First-principles data

* CdHgPBr (Pmm2), +1% uniaxial strain along [010]: GGA-PBEsol maximum first-shell Br–neighbour separation r_max 3.074 angstrom, average strain perpendicular to the loading direction -0.358 %
* MgPbO2 (magnesium lead oxide) (Amm2), biaxially strained by -1% in the (010) plane: GGA-PBEsol volume per atom 14 Å³/atom
* cubic lead(II) zirconate: GGA-PBEsol enthalpy of formation -2.5 eV per atom
* Mn2OS (P21/m): GGA-PBEsol highest spin moment of any atom 3.960 μ_B
* ScIn2GaO6 (scandium indium gallium oxide) (R3): RPBE calculated minimum direct band gap 2.381 eV
* macedonite (lead(II) titanate): GGA-PBEsol (remark: doubtful) electron effective mass m* 0.77 mₑ
* Au2CdGeSe4 (I-42m): r²SCAN (remark: without LO-TO splitting) highest Γ-point phonon frequency 248 1/cm
* intermetallic WFe (Cmmm), +1% uniaxial strain parallel to [001]: EAM (force field) strain energy Es 1.152 meV per atom, uniaxial stress σ (positive in tension) 2.678 GPa
* AlBiO3 (aluminum bismuth oxide) (R-3): PBE+D3(BJ) a-axis length 5.029 angstrom, mean nearest-neighbour (NN) spacing 1.947 angstrom, shortest center-to-vertex distance in the Bi coordination polyhedron 2.100 angstrom, maximum first-shell Bi–neighbour separation r_max 2.100 angstrom
* Cr2O3 (R-3c), +1% biaxial strain in the (10-10) plane: MACE-MPA-0 (machine-learned potential) volume per atom 10 Å³/atom; vs measured: unstrained Cr2O3 (R-3c): volume = 9.62 Å³/atom (diffraction)
* cupric sulfate (CuSO4) (F-43m): MACE-MPA-0 (machine-learned potential) volume per atom 20 Å³/atom; vs measured: CuSO4 (Pnma): volume = 11.30 Å³/atom (diffraction)
* Sr2BiNbO6 (strontium bismuth niobium oxide) (Pmm2): MS2 (remark: doubtful) hole effective mass (harmonic mean over directions) 1.109 mₑ
* Ti2YSi2Sb (P4mm), at 2 GPa: AM05 calculated band gap 0.0 eV
* ordered PtZr0.5Ti0.5S4, atomically thin sheet: LAK (remark: doubtful) electron effective mass m* 0.49 mₑ
* MoVSe3S (P3m1): PBE+D3(BJ) a-axis length 3.245 angstrom, unit-cell edge length c 12.38 angstrom, mass density 6.117 g/cm^3, mean nearest-neighbour (NN) spacing 2.459 angstrom, shortest center-to-vertex distance in the V coordination polyhedron 2.466 angstrom, maximum first-shell V–neighbour separation r_max 2.470 angstrom
* HFeSe2 (Cmcm): GGA-PBEsol volume per atom 16 Å³/atom